As2S3 in P-1, -1.5% uniaxial strain along [100] by PBE+D3(BJ) -> me* 0.67 m0
wurtzite GaP, -0.8% uniaxial strain along [0001] by HSE06@PBE -> calculated bandgap energy 2.1 eV; vs experiment: GaP (P63mc): band gap 2.19 eV (nanostructure, film, 10 K, photoluminescence excitation)
BiSeBr in Pnma, +1.6% uniaxial strain along [100], other dimensions held by PBE+D3(BJ) -> calculated bandgap energy 1.5 eV; vs experiment: unstrained BiSeBr (Pnma): optical gap 1.54 eV (light polarised E perpendicular to c)
cubic perovskite TiBaO3, started as Pm-3m by r²SCAN+rVV10 -> ΔHf -3.5 eV atom⁻¹; vs experiment: TiBaO3 (P4mm): formation enthalpy -1659.8 kJ/mol (298 K)
PbMg2 in Fm-3m by r2SCAN meta-GGA -> atomic volume 27 Å³/atom; vs experiment: volume 26.62 Å³/atom (diffraction)
MnNdSi3 in P6_3/mmc by DFT (PBE) (remark: 4f levels left out) -> calculated k-mesh bandgap (can be wider than the actual bandgap, values under 0.1 eV given as 0) 0.00 eV
Al2ScYO6 in P-3m1, +2.4% biaxial strain in the (10-10) plane, other dimensions held by r2SCAN meta-GGA -> average nearest-neighbor distance 1.950 Å, shortest center-to-vertex distance in the Y coordination polyhedron 2.250 Å, longest Y–neighbour distance in the first coordination sphere 2.262 Å
Cr3Hf4N7 in C2/m by DFT (PBEsol) -> mass per unit volume 11.12 g/cm³, average nearest-neighbor distance 2.120 Å, lattice constant a 9.616 Å, b 4.389 Å, unit cell dimension c 6.925 Å, β (conventional cell) 98.44 degrees
ordered Mg0.2Zn0.8S0.8Se0.2 in R3m, +4.5% uniaxial strain along [0001], other dimensions held by DFT (PBEsol) -> hole effective mass (harmonic mean over directions) 0.498 m0, total energy per atom referenced to zero strain 16.54 meV per atom, stress along the uniaxial loading direction (positive for tension) 5.471 GPa
ordered ReSe0.5Te1.5 in P3m1 by DFT (PBEsol) -> magnetic moment per atom 0.1 μB/atom
KEuPt2As2 in P-3m1 by PET-OMat-S (machine-learned potential) (remark: without LO-TO splitting) -> highest optical phonon frequency at Γ 211 cm-1
zinc-blende Si0.5Ge0.5, +0.8% biaxial strain in the (110) plane by DFT (PBE) -> atomic volume 22 Å³/atom
Bi2Te3 in R-3m by r²SCAN+D4 -> hole effective mass (harmonic mean over directions) 0.191 m0, G_Hill 17.43 GPa, E_VRH 43.22 GPa, stiffness matrix element C11 68.66 GPa, stiffness matrix element C12 18.36 GPa; vs experiment: hole mass 0.2 m_e (300 K), shear modulus 18 GPa (polycrystal, 300 K, resonant ultrasound), Young's modulus 32 GPa, C11 68.5 GPa (280 K, ultrasound), C12 21.8 GPa (280 K, ultrasound)
MoZrN2 in P3m1 by PET-OMAD-S (machine-learned potential) -> ΔHf -1.0 eV atom⁻¹
vacancy-ordered double perovskite Rb2SnBr6 in Fm-3m, +3% biaxial strain in the (110) plane, other dimensions held by PBE0@PBE -> calculated Eg^dir 3.096 eV
PC2N in P222_1 by rSCAN (remark: doubtful: it includes the strain energy of another functional's geometry) -> ΔHf 0.9 eV atom⁻¹
TiHfSi4 in F222 by r2SCAN meta-GGA -> calculated bandgap energy 0.0 eV
RbPbInP2 in P-4m2 by PBE+D3 -> ΔHf -0.1 eV atom⁻¹
TaRuBa2O6 in Fm-3m, +3% uniaxial strain along [001] by DFT (PBEsol) -> electronic DOS in a window of about ±0.2 eV centered on the Fermi energy 0.353 states/eV per atom, spin polarization near the Fermi level -76.03 %, maximum spin magnetic moment on a single atom 0.735 Bohr magnetons, total energy per atom referenced to zero strain 9.328 meV per atom, stress along the uniaxial loading direction (positive for tension) 7.761 GPa
Co12MoNb3 in P4/mmm by SevenNet-0 (machine-learned potential) -> ΔHf -0.1 eV atom⁻¹
ordered Sn0.5Si0.5O2 in C2 by DFT (PBE) -> me* 0.66 m0
ordered Hg0.5Zn0.5O in Cmmm, +3.6% uniaxial strain along [100] by MACE-MPA-0 (machine-learned potential) -> atomic volume 16 Å³/atom
CuIn in R-3m by r2SCAN meta-GGA (remark: doubtful) -> mean carrier speed at the Fermi energy 11.04 10⁵ m/s
InBiSnTe4, atomically thin sheet, +1.5% biaxial strain in its plane by HSE06@PBE -> calculated bandgap energy 0.7 eV
SiO2 in Pccn by DFT (PBEsol) -> longest Si–neighbour distance in the first coordination sphere 1.628 Å
Sn2Ag3Pd3 in Pmm2 by MACE-MPA-0 (machine-learned potential) (remark: without LO-TO splitting) -> highest optical phonon frequency at Γ 158 cm-1
NiCoSi2 in Pmc2_1, -2.4% biaxial strain in the (001) plane by GFN1-xTB (tight binding) -> atomic volume 13 Å³/atom
ordered Hf0.5Zr0.5O2 in P-4m2, +2.25% shear strain between [001] and [110] by DFT (PBEsol) -> total energy per atom referenced to zero strain 0.515 meV per atom, shearing stress 0.677 GPa
zinc-blende LiBr by GW (G0W0 from PBE) -> calculated bandgap energy 7.4 eV; vs experiment: LiBr (Fm-3m): band gap 7.6 eV
Pd6Ge2Si in P-62m, +2.4% biaxial strain in the (0001) plane by DFT (PBE) (remark: doubtful) -> total energy per atom referenced to zero strain 7.272 meV per atom
WMoN2 in Imm2, -1% uniaxial strain along [010] by DFT (PBEsol) -> atomic volume 10 Å³/atom
ordered MgS0.6Se0.4 in R3m by MACE-MPA-0 (machine-learned potential) -> G_Hill 18.50 GPa, E_VRH 49.60 GPa, stiffness matrix element C11 78.44 GPa, stiffness matrix element C12 42.91 GPa, stiffness matrix element C13 34.80 GPa, stiffness matrix element C33 84.54 GPa